RhPt₂Ni₅ (space group I4/mmm) was studied in AM05, where its N(E) within ~0.4 eV of EF equals 1.613 states/eV per atom, its spin polarization near the Fermi level equals -36.78 % and its largest local magnetic moment (spin contribution) equals 0.804 μB.
Within MVS, Y₈CN₃ (space group R-3m) is found to have a N(E) within ~0.4 eV of EF of 0.563 states/eV per atom.
Within HSE, the neutral V_{Ga} defect in Sc₆NiGa₂ (space group P-62m) (27-site supercell) is found to have a N(E) within ~0.4 eV of EF of 0.565 states/eV per atom, a spin polarization near the Fermi level of 31.68 %, a total spin magnetic moment of the cell of 10.73 μB and a largest local magnetic moment (spin contribution) of 0.458 μB.
Sc₄TiN₅(110) surface (space group I4/mmm) (slab thickness = 8.8 Å) was studied in HSEsol, where its calculated band-gap energy equals 0.0 eV.
A neutral Cu vacancy in AuCu2InS4 (space group I-42m) (32-atom cell, from the pure elements) was studied in AM05, where its formation enthalpy equals 1.4 eV.
Within r²SCAN, Si substituting for Al in Zn7Al (space group Fm-3m) (1 in 4) is found to have a N(E) within ~0.4 eV of EF of 0.297 states/eV per atom.
Within rVV10, a sheet of YInSe3 (space group P3m1) (1 layer) (remark: doubtful) is found to have an ionization energy of 6.7 eV.
SrFeO6I (space group P312) was studied in GGA-PBEsol (remark: not the ground state), where its lowest Γ-point phonon frequency excluding acoustic modes (imaginary reported as negative) equals 108.5 cm⁻¹.
Within r²SCAN, TaRuRhGa (space group I-4m2) is found to have a lattice parameter along the a axis of 4.151 angstrom, a lattice parameter c of 6.812 angstrom, a ρ of 12.86 g/cm3, a mean nearest-neighbour (NN) spacing of 2.685 angstrom and a shortest interatomic distance of 2.685 angstrom.
A two-dimensional structure of Pt₃TeS₂Se₃ (space group Cm) (2 ML) was studied in HSE12 (remark: doubtful), where its conduction band minimum below the vacuum level equals 4.0 eV.
Within GGA-PBEsol, a neutral Ni vacancy (next to 12 Ni) in CoNi7 (space group Fm-3m) (32-atom cell) is found to have a mean radial shift ⟨Δr⟩ of the defect's first neighbours (negative if inward) of -0.027 angstrom and a maximum atomic displacement in the host lattice of 0.027 angstrom.
The neutral V_{Sn} defect in Ba₂CaSnTe₄ (space group P2/m) (32-atom cell, μi = μi(pure element)) was studied in SevenNet-0 (machine-learned potential), where its formation enthalpy equals 0.9 eV.
The (10-10) surface of SrAu4CuGa2 (space group R-3m) (6.3 Å film) was studied in r²SCAN, where its surface energy equals 0.9 J/m2.
Pt4GaSn (space group P4/mmm) was studied in rev-vdW-DF2, where its N(E) within ~0.4 eV of EF equals 0.355 states/eV per atom.
RhPt₂Bi₄ (space group C2/m) was studied in MS1, where its N(E) within ~0.2 eV of EF equals 0.483 states/eV per atom.
orthorhombic Ti₃Sn(110) surface (slab thickness = 15.0 Å) was studied in HSE (remark: doubtful: it includes the strain energy of another functional's geometry), where its surface energy equals 1.7 J/m2.
Hf₂TiRu₆Fe₃C₃ (space group C2/m) was studied in r²SCAN, where its ρ equals 10.84 g/cm3, its mean nearest-neighbour (NN) spacing equals 2.121 angstrom, its lattice parameter along the a axis equals 9.523 angstrom, its cell length b equals 5.707 angstrom, its lattice parameter c equals 6.860 angstrom and its β (conventional cell) equals 93.12 deg.
TiNiCu₂(010) surface (space group P2₁/m) (slab thickness = 5.6 Å) was studied in GGA-PBEsol, where its surface energy equals 2.1 J/m2.
Within r²SCAN, Zr substituting for La (next to 3 Rh) in La8Rh3Co (space group R-3m) (1 in 16) is found to have a lattice parameter along the a axis of 8.456 angstrom, a lattice parameter c of 17.64 angstrom, a ⟨d⟩ from the doped site to its 3 NNs of 2.643 angstrom and a lattice volume change on a per-atom basis of -3.813 %.
Within HSE, ZrV₂WC₂ (space group Pmma) is found to have a calculated band-gap energy of 0.0 eV.
Au substituting for Pt (next to 8 Nb and 4 Pt) in Nb2Pt3 (space group C2/m) (1 in 21) was studied in r²SCAN, where its N(E) within ~0.4 eV of EF equals 0.593 states/eV per atom.
Within GGA-PBEsol, CsPtF6 (space group R-3m) (remark: without LO-TO splitting) is found to have a highest optical phonon frequency at Γ of 617 cm⁻¹. When CsPtF6 (R-3) is measured, the highest zone-centre phonon is 636 cm⁻¹ (Raman).
CuHgInTe₃(010) surface (space group Cm) (slab thickness = 11.1 Å) was studied in HISS, where its calculated direct gap Eg,dir equals 1.609 eV.
Within r2SCAN+rVV10, a two-dimensional structure of MnRhCl₆ (space group C2) (2 ML) is found to have a net spin moment of 0.5 μB/atom.